Calculated properties

- wurtzite InN [P63mc]: MACE-MPA-0 (machine-learned potential) (remark: without LO-TO splitting) highest zone-center phonon frequency 550 cm-1; vs experiment: InN (F-43m): highest zone-centre phonon = 457 cm⁻¹ (film, Raman scattering)
- W2Mo2S7Se [P3m1], +2% biaxial strain in the (0001) plane, other dimensions held: DFT (LDA) (remark: doubtful: the gap is so narrow that the bands may be inverted) mean electron effective mass 0.61 m_e
- zinc metastannate [R32]: DFT-PBE mean electron effective mass 0.17 m_e
- BaSnTi₂O₇ [Imma]: DFT (LDA) volume 12.0 Å³/atom